Relaxed structures from a DFT study of vanadium (V, which isn't a vacancy) on Cd's site in CdS (P63mc)

They can include metastable forms and reference structures, such as a clean host or a free molecule. Learned potentials proposed many of the starting structures, and made any amorphous part.

A periodic cell (Cd23S24V, net moment 3 μB), relaxed in HSE06:
48
Lattice="8.2872 0 -6.7361 -4.1436 7.1769 -6.7361 4.1436 7.1769 6.7361" pbc="T T T"
S 4.113 4.782 -7.573
S 2.075 8.377 -7.609
S 6.186 8.391 -7.609
Cd -0.01 9.542 -6.764
Cd 4.18 2.391 -6.728
Cd 2.05 5.987 -6.74
Cd 6.16 6.012 -6.748
Cd 8.271 9.544 -6.736
Cd 4.129 9.589 -6.736
S 8.295 2.413 -4.369
S 4.142 2.398 -4.185
S -2.066 5.976 -4.181
S 2.057 5.987 -4.197
S 6.202 5.996 -4.207
S 0.003 9.57 -4.221
S 4.147 9.571 -4.201
S 8.303 9.562 -4.194
S 6.221 13.164 -4.224
Cd 6.255 1.217 -3.424
Cd 4.138 4.799 -3.372
Cd 8.277 4.765 -3.412
Cd -2.102 8.399 -3.421
Cd 2.069 8.379 -3.367
Cd 6.225 8.381 -3.36
Cd 0.008 11.956 -3.374
Cd 4.158 11.971 -3.379
Cd 8.282 11.961 -3.376
Cd 0.002 4.788 -3.324
Cd 10.379 8.387 -3.323
S 8.292 4.8 -0.865
S 2.041 1.131 -0.804
S -0.064 4.752 -0.773
S 4.112 4.773 -0.828
S 2.065 8.352 -0.826
S 6.244 8.366 -0.822
S 10.468 8.449 -0.778
S -0.008 11.936 -0.835
S 4.146 11.928 -0.84
V 0.084 2.412 -0.085
Cd 2.036 5.965 0.024
Cd 6.202 5.961 -0.017
Cd 10.369 6.016 -0.036
Cd 4.152 9.537 0.004
Cd 2.073 13.085 0.021
S 6.22 5.974 2.524
S 2.076 5.996 2.562
S 4.161 9.576 2.552
Cd 6.227 8.357 3.378

A periodic cell (Cd23S24V, charge +3), relaxed in DD-RSH-CAM with forces of up to 0.20 eV/Å left:
48
Lattice="8.2872 0 -6.7361 -4.1436 7.1769 -6.7361 4.1436 7.1769 6.7361" pbc="T T T"
Cd 1.999 8.315 -10.112
S 4.13 4.778 -7.588
S 2.061 8.382 -7.609
S 6.203 8.367 -7.609
V 8.28 2.389 -6.74
Cd 4.08 2.457 -6.679
Cd 2.065 5.989 -6.719
Cd 6.112 6.011 -6.731
Cd 4.138 9.572 -6.714
Cd 8.279 9.554 -6.716
Cd 6.23 13.061 -6.729
S 8.294 2.389 -4.597
S 4.144 2.409 -4.163
S -2.073 5.974 -4.158
S 2.057 5.992 -4.177
S 6.215 5.98 -4.238
S 0.004 9.577 -4.228
S 4.148 9.575 -4.196
S 8.294 9.552 -4.174
S 6.226 13.163 -4.233
Cd 0.018 4.751 -3.477
Cd 4.141 4.824 -3.382
Cd 8.269 4.877 -3.382
Cd -1.972 8.342 -3.375
Cd 2.085 8.386 -3.363
Cd 6.207 8.375 -3.367
Cd 8.266 11.942 -3.381
Cd 0.043 11.952 -3.371
Cd 4.16 11.957 -3.363
S 4.14 4.79 -0.853
S 8.291 4.785 -0.877
S 2.037 8.328 -0.825
S 6.262 8.358 -0.828
S 0.002 11.952 -0.843
S 4.125 12.002 -0.825
S 1.741 1.378 -0.707
S 0.001 4.409 -0.711
S 10.667 8.558 -0.706
Cd 4.143 9.563 -0.084
Cd 4.214 2.46 0.014
Cd 6.22 5.975 0.017
Cd 2.162 5.995 0.065
Cd 2.041 13.059 0.065
S 4.145 9.565 2.483
S 2.088 5.969 2.579
S 6.236 5.992 2.561
Cd 2.094 8.39 3.26
Cd 6.191 8.38 3.255

A periodic cell (Cd23S24V, charge +2, net moment 1 μB), relaxed in DD-RSH-CAM:
48
Lattice="8.2872 0 -6.7361 -4.1436 7.1769 -6.7361 4.1436 7.1769 6.7361" pbc="T T T"
S 4.124 4.77 -7.581
S 2.055 8.382 -7.618
S 6.203 8.355 -7.609
Cd 4.125 2.426 -6.689
Cd 2.059 5.987 -6.731
Cd 6.15 5.979 -6.745
Cd 8.281 9.543 -6.727
Cd 4.137 9.565 -6.726
Cd 6.237 13.106 -6.744
S 8.316 2.398 -4.5
S 4.147 2.396 -4.162
S -2.058 5.97 -4.155
S 2.062 5.983 -4.186
S 6.224 5.977 -4.233
S 8.307 9.55 -4.187
S 0.014 9.575 -4.238
S 4.156 9.573 -4.201
S 6.232 13.159 -4.231
Cd 6.207 1.168 -3.407
Cd 0.025 4.747 -3.414
Cd 4.15 4.813 -3.384
Cd 8.29 4.839 -3.397
Cd -1.996 8.36 -3.389
Cd 2.086 8.379 -3.375
Cd 6.223 8.37 -3.375
Cd 8.28 11.941 -3.381
Cd 0.038 11.952 -3.377
Cd 4.162 11.961 -3.368
S 8.303 4.784 -0.876
S 4.149 4.789 -0.848
S 2.046 8.319 -0.835
S 6.265 8.365 -0.833
S 10.607 8.52 -0.772
S 0 11.941 -0.842
S 4.12 11.99 -0.829
S 1.814 1.287 -0.714
S -0.032 4.506 -0.726
Cd 4.144 9.557 -0.074
V 0.002 2.388 -0.004
Cd 4.162 2.428 -0.016
Cd 2.121 5.964 0.04
Cd 6.229 5.977 0.011
Cd 2.04 13.091 0.055
S 4.158 9.566 2.485
S 2.094 5.981 2.563
S 6.236 5.999 2.556
Cd 2.109 8.393 3.311
Cd 6.197 8.384 3.325

A periodic cell (Cd23S24V, charge +1, net moment 2 μB), relaxed in DD-RSH-CAM:
48
Lattice="8.2872 0 -6.7361 -4.1436 7.1769 -6.7361 4.1436 7.1769 6.7361" pbc="T T T"
S 4.122 4.778 -7.575
S 2.055 8.384 -7.6
S 6.202 8.356 -7.602
Cd 6.185 5.967 -6.755
Cd 6.229 13.139 -6.754
Cd 4.139 2.409 -6.708
V 8.282 2.389 -6.741
Cd 2.054 5.989 -6.737
Cd 8.28 9.545 -6.736
Cd 4.138 9.567 -6.729
S 8.293 2.396 -4.382
S 4.139 2.395 -4.173
S -2.061 5.975 -4.171
S 2.06 5.985 -4.194
S 6.216 5.984 -4.225
S 0.007 9.575 -4.222
S 4.15 9.576 -4.198
S 8.303 9.558 -4.193
S 6.226 13.161 -4.224
Cd 6.215 1.187 -3.397
Cd 0.014 4.761 -3.379
Cd 4.144 4.805 -3.381
Cd 8.282 4.804 -3.398
Cd -2.048 8.377 -3.399
Cd 2.078 8.379 -3.373
Cd 6.223 8.375 -3.375
Cd 0.024 11.959 -3.374
Cd 4.154 11.971 -3.375
Cd 8.281 11.951 -3.378
S 8.297 4.784 -0.865
S 1.917 1.267 -0.771
S -0.002 4.613 -0.773
S 4.144 4.79 -0.841
S 2.055 8.332 -0.833
S 6.246 8.371 -0.836
S 10.497 8.459 -0.773
S 0 11.943 -0.836
S 4.117 11.986 -0.835
Cd 4.141 9.564 -0.053
Cd 4.137 2.41 -0.015
Cd 2.088 5.959 0.03
Cd 6.222 5.979 0
Cd 2.044 13.137 0.032
S 6.227 5.998 2.544
S 4.151 9.572 2.498
S 2.082 5.989 2.564
Cd 2.099 8.393 3.354
Cd 6.197 8.382 3.359

A periodic cell (Cd23S24V, net moment 3 μB), relaxed in DD-RSH-CAM:
48
Lattice="8.2872 0 -6.7361 -4.1436 7.1769 -6.7361 4.1436 7.1769 6.7361" pbc="T T T"
S 4.11 4.783 -7.573
S 2.08 8.375 -7.608
S 6.186 8.392 -7.607
Cd -0.002 9.543 -6.764
Cd 4.174 2.393 -6.727
Cd 2.049 5.987 -6.74
Cd 6.156 6.014 -6.747
Cd 8.271 9.544 -6.737
Cd 4.13 9.589 -6.735
S 8.293 2.412 -4.341
S 4.142 2.399 -4.185
S -2.067 5.976 -4.181
S 2.059 5.989 -4.199
S 6.202 5.998 -4.206
S 0.004 9.57 -4.221
S 4.147 9.571 -4.2
S 8.301 9.563 -4.195
S 6.22 13.162 -4.223
Cd 6.251 1.214 -3.421
Cd 4.137 4.799 -3.372
Cd 8.277 4.77 -3.41
Cd -2.098 8.398 -3.418
Cd 2.07 8.379 -3.367
Cd 6.225 8.382 -3.36
Cd 0.009 11.955 -3.373
Cd 4.157 11.97 -3.379
Cd 8.281 11.96 -3.376
Cd 0.003 4.792 -3.33
Cd 10.376 8.387 -3.327
S 8.29 4.798 -0.864
S 2.065 1.121 -0.813
S -0.061 4.776 -0.783
S 4.113 4.774 -0.828
S 2.066 8.357 -0.827
S 6.241 8.365 -0.822
S 10.444 8.436 -0.786
S -0.009 11.934 -0.834
S 4.147 11.927 -0.84
V 0.084 2.412 -0.084
Cd 2.039 5.971 0.024
Cd 6.202 5.962 -0.018
Cd 10.367 6.01 -0.035
Cd 4.153 9.538 0.006
Cd 2.075 13.08 0.021
S 6.221 5.971 2.522
S 2.077 5.996 2.562
S 4.161 9.576 2.552
Cd 6.229 8.355 3.371
